Calculated properties

| crystal | symmetry | case | experimental value | functional | remark | result |
|---|---|---|---|---|---|---|
| In₂Ga₃As₅ (100) | I4̄m2 | 6.2 Å film | - | DFT (PBE) | - | IP 4.7 eV |
| TaTiO₄ | Cmmm | - | - | DFT-LDA | - | average DOS within approximately ±0.2 eV of the Fermi level 0.652 states/eV per atom; largest on-site spin moment 0.000 μB |
| Hf₃Se₅S | P31m | - | - | MS2 | doubtful: it includes the strain energy of another functional's geometry | E_mix (ref. HfSe₂ and HfS₂, both P3̄m1) 0.865 meV per atom |
| In2PSb | P3m1 | Ge substituting for Sb, under +0.5% of biaxial strain in the (0001) plane, 1 in 9 | - | RPBE | doubtful: it includes the strain energy of another functional's geometry | substitution energy 0.2 eV |
| Nb (niobium metal) | - | - | plasma energy 7.21 eV (from infrared Drude fit, optical), product of resistivity and mean free path 3.7 10⁻¹⁶ Ω m² (the empirical constant of Goodman and Kuhn) | DFT (PBE) | - | average DOS within approximately ±0.4 eV of the Fermi level 1.408 states/eV per atom; ħω_p (directional average) 9.436 eV; mean ρ0 × λ over crystal directions 3.825 10⁻¹⁶ Ω m² |
| SnGe₂O₆ | C2 | - | - | DFT (PBEsol) | - | lattice parameter a 9.111 Å; length of lattice vector b 4.940 Å; unit cell dimension c 5.872 Å; volumetric mass density 4.524 g/cm³; cell angle beta (conventional cell) 90.09 ° |
| NaLiTa₂O₆ | R3 | neutral Li monovacancy (VLi), 40-atom cell, from the pure elements | - | DFT (PBEsol) | - | E_form 4.9 eV |
| Ga2Al3P2As3 | Cm | S substituting for P (next to 3 Al and 1 Ga), 25% S | - | DFT (PBE) | - | lattice parameter a 20.91 Å; length of lattice vector b 3.976 Å; unit cell dimension c 5.648 Å; average distance from the dopant site to its 4 nearest neighbors 2.477 Å; volume change per atom 0.752 % |
| CdZn₄S₅ | R3m | - | - | PET-OMAD-S+D3(BJ) (machine-learned potential) | - | stiffness matrix element C44 23.96 GPa |
| Zn2SSe | Pmc21 | (010) surface, 13.7 Å film | - | DFT (PBE) | - | surface energy γ 0.3 J/m^2 |
| PtFeCo₃Ni₃ | P4mm | under -1.5% of biaxial strain in the (001) plane | - | DFT (PBE) | - | average DOS within approximately ±0.4 eV of the Fermi level 1.132 states/eV per atom; spin polarization near the Fermi level -55.35 %; largest on-site spin moment 2.730 μB |
| CsCl-type iron monoaluminide (110) | - | 10.2 Å film | - | DFT (PBE) | - | mean nearest-neighbour distance 2.473 Å; z_max − z_min of the slab's atomic positions 8.706 Å; minimum interatomic distance 2.408 Å |